DFT results

PET-OMat-S (machine-learned potential) run on Co2NiPtCu4 (No. 99), 1/1 SL finished: volume = 12.0 Å³/atom
PET-OMAD-S (machine-learned potential) run on Ti2NbVSi3Pd (Pmmm), 2 + 2 superlattice finished: volume = 14.1 Å³/atom
Tersoff (force field) run on ordered Si0.5Ge0.5 (No. 51), 1/1 SL finished: volume = 21.3 Å³/atom
GGA-PBEsol run on GaSbAl2N2As2 (No. 156), 2/2 SL finished: volume = 18.6 Å³/atom
GGA-PBEsol run on Mn2Al2SiGe (P4mm), 1 + 1 superlattice finished: volume = 14.0 Å³/atom
PET-OMat-S (machine-learned potential) run on ordered ZnS0.5Te0.5 (No. 156) finished: volume = 24.8 Å³/atom
DFT-LDA run on AgGaTe2 (No. 156) finished: volume = 29.5 Å³/atom; vs measured: AgGaTe2 (I-42d): volume = 29.51 Å³/atom (diffraction)
GGA-PBE run on ordered In0.25Ga0.25Al0.5N (No. 82), 1/1 SL finished: volume = 12.1 Å³/atom
GGA-PBEsol run on Cu2PdSn (No. 31) finished: volume = 14.5 Å³/atom
PET-OMAD-S (machine-learned potential) run on ordered Cd0.5Hg0.5S0.5Se0.5 (No. 160) finished: volume = 26.7 Å³/atom
PET-OMat-S (machine-learned potential) run on Cu2MnSnSe2S2 (No. 42), 1/1 SL finished: volume = 22.3 Å³/atom
WC run on ordered Hf0.5Zr0.5C (No. 12) finished: volume = 12.6 Å³/atom
SevenNet-0 (machine-learned potential) run on MnCo2Ni (No. 156) finished: volume = 10.6 Å³/atom
GGA-PBEsol run on In6As4SbP (No. 156), 2/2 SL finished: volume = 28.8 Å³/atom
PET-MAD-S 1.6 (machine-learned potential) run on ordered InP0.5Sb0.25As0.25 (No. 25), 1/1 SL finished: volume = 28.5 Å³/atom
GGA-PBEsol run on 4H-ZnS (No. 186) finished: volume = 19.2 Å³/atom; vs measured: volume = 19.81 Å³/atom (4-layer polytype, diffraction)